Ba6Ge25 clathrate by r2SCAN => ΔH_f -0.3 eV/atom
Eu2ZnGe2OS6 (#113) by HSE06 => Eu spin moment 6.88 μB
InSb2S4Cl (#12) by HSEsol => cell length a 19.947 Å, b-axis lattice constant 3.818 Å, lattice constant c 11.542 Å, angle between the a and c axes 119.11 degrees [experiment: a = 19.877, b = 3.852, c = 11.484 Å (293 K, X-ray diffraction, on the paper's own axes)]
demicheleite-(Br) (bismuth sulfobromide) by r2SCANh => cell volume per atom 29 A^3/atom [experiment: volume 26.00 Å³/atom (diffraction)]
Magnéli phase tetratitanium heptoxide by PBE => magnetic moment 0.1 μB per atom
CeRhAs (#62) by revPBE+D3 => bulk elastic modulus 132 GPa [experiment: bulk modulus 70 GPa (250 K, synchrotron powder XRD in a diamond anvil cell to 2.5 GPa)]
δ-yttrium dihydride (#225) by SCAN => cell volume per atom 12 A^3/atom [experiment: volume 12.02 Å³/atom (diffraction)]
1T-hafnium ditelluride (#164) by revPBE+D3 => ΔH_f -0.8 eV/atom
OsO2 (P42/mnm) by r2SCAN => cell length a 4.484 Å, lattice constant c 3.195 Å [experiment: a = 4.51, c = 3.19 Å (tetragonal)]
BaLa2In2Se7 (#55) by LDA => computed band gap E_g 0.5 eV
B19 TiPt (Pmma) by r2SCAN0 => Ti spin moment 0.47 μB
sulvanite copper niobium selenide by r2SCAN+rVV10 => crystal cohesive energy 4.32 eV/atom
NaFeO2 (Pna21) by PBE0 => ΔH_f -1.8 eV/atom [experiment: formation enthalpy -698.3 kJ/mol (orthorhombic, 298 K)]
KSb (P21/c) by r2SCAN+rVV10 => cell volume per atom 37 A^3/atom [experiment: volume 37.95 Å³/atom (diffraction)]
scheelite-type strontium molybdate by HSEsol => computed band gap E_g 5.4 eV
orthorhombic yttrium orthoferrite by r2SCAN (remark: in its own antiferromagnetic order) => magnetic moment 0.0 μB per atom
α-tin selenide by r2SCAN, corrected for spin-orbit coupling => ΔH_f -0.4 eV/atom [experiment: formation enthalpy -21.7 kcal/mol (298 K, hot-zone calorimetry)]
Ag2In2GeSe6 (#9) by HSE06+D3 => computed minimum direct energy gap 1.36 eV [experiment: band gap 1.62 eV (100 K, optical absorption edge)]
ferroelectric sodium nitrite by r2SCAN+rVV10 => cell length a 3.426 Å, b-axis lattice constant 5.375 Å, lattice constant c 5.473 Å [experiment: a = 3.518, b = 5.382, c = 5.535 Å (120 K, on the paper's own axes)]
CaAl4O7 (C2/c) by HSEsol => ΔH_f -3.2 eV/atom [experiment: formation enthalpy -3999 kJ/mol, or -3.454 eV/atom (grossite, 298 K)]
γ-indium monoselenide (#160) by r2SCANh => computed minimum direct energy gap 1.37 eV [experiment: smallest direct gap 1.35 eV (rhombohedral)]
Cs2TlAgBr6 (Fm-3m) by r2SCAN0 => cell volume per atom 34 A^3/atom
rhombohedral chromium tribromide by r2SCAN+D3 (remark: D3 may have made this false) => Cr spin moment 2.85 μB [experiment: ordered moment 2.83 μB (rhombohedral BiI3 type, for Cr, polarized neutron diffraction)]
magnesium oxide by PET-MAD, harmonic, on a structure that the potential relaxed and DFT didn't => TO(Γ) frequency 404 cm⁻¹ [experiment: zone-centre TO phonon 398 cm⁻¹ (rock-salt)]
K4Ge(P2S6)2 (#15), at the r2SCAN+rVV10 geometry by HSE06 with spin-orbit coupling => computed minimum direct energy gap 3.22 eV
spessartine (Mn3Al2Si3O12) by PBEsol => ΔH_f -2.4 eV/atom [experiment: formation enthalpy -5695 kJ/mol (polycrystal)]
boron suboxide (#166) by revPBE+D3 => bulk elastic modulus 233 GPa [experiment: bulk modulus 180 GPa]
tin selenohypodiphosphate (#14) by PBE0 => cell length a 6.868 Å, b-axis lattice constant 7.967 Å, lattice constant c 11.973 Å, angle between the a and c axes 124.36 degrees [experiment: a = 6.808, b = 7.682, c = 11.667 Å (single crystal, 293 K, single-crystal X-ray diffraction, on the paper's own axes)]
LaCuOTe (P4/nmm) by AM05 => cell volume per atom 20 A^3/atom
thorium oxytelluride (#129) by LAK (remark: it relaxed far from the starting structure) => cell volume per atom 26 A^3/atom [experiment: volume 21.27 Å³/atom (100 K, diffraction)]
CeSn3 (Pm-3m) by vdW-DF3-opt2 (remark: in its own antiferromagnetic order) => magnetic moment 0.0 μB per atom
Mn4Nb2O9 (#165) by r2SCANh => computed band gap E_g 3.1 eV